Simulation summary

LAK run on zinc blende gallium(III) nitride [F-43m] finished: V/N = 11.8 A^3/atom [experiment: GaN (P63mc): volume 11.52 Å³/atom (diffraction)]
GGA-PBEsol run on SnSi7 [P-4m2] finished: V/N = 21.6 A^3/atom
r2SCAN+D3(BJ) run on Ba4TeS3 [Pm-3m] finished: V/N = 35.6 A^3/atom
GGA-PBEsol run on ScGaN2 [R-3m] finished: V/N = 10.3 A^3/atom
r²SCAN run on Al [Fm-3m] finished: V/N = 15.9 A^3/atom [experiment: volume 16.60 Å³/atom (diffraction)]
r²SCAN run on NiCu3 [Pm-3m] finished: V/N = 11.2 A^3/atom
PBE+D2 run on 3C-SiC [F-43m] finished: V/N = 10.3 A^3/atom [experiment: volume 10.35 Å³/atom (diffraction)]
GGA-PBEsol run on pyrite-type platinum diantimonide [Pa-3] finished: V/N = 22.5 A^3/atom [experiment: volume 22.28 Å³/atom (diffraction)]
r²SCAN run on Nb [Im-3m] finished: V/N = 18.0 A^3/atom [experiment: volume 18.56 Å³/atom (diffraction)]
PET-MAD-S 1.6+D3(BJ) (machine-learned potential) run on zinc blende ZnO, P = 2 GPa finished: V/N = 11.5 A^3/atom [experiment: ZnO (P63mc) at ambient pressure: volume 11.80 Å³/atom (diffraction)]
RPBE run on TiTa2C3 [I4/mmm] finished: V/N = 11.1 A^3/atom
r²SCAN run on PtTe [P63/mmc] finished: V/N = 21.9 A^3/atom [experiment: volume 19.93 Å³/atom (diffraction)]
WC run on AuIn2 [Fm-3m] finished: V/N = 23.7 A^3/atom [experiment: volume 22.91 Å³/atom (diffraction)]
GGA-PBE run on B19 MoIr finished: V/N = 15.0 A^3/atom [experiment: volume 14.64 Å³/atom (diffraction)]
LDA run on B20 cobalt monosilicide [P2_13], P = 4.5 GPa finished: V/N = 10.2 A^3/atom
LDA run on Ga2PBi [I-42d] finished: V/N = 24.4 A^3/atom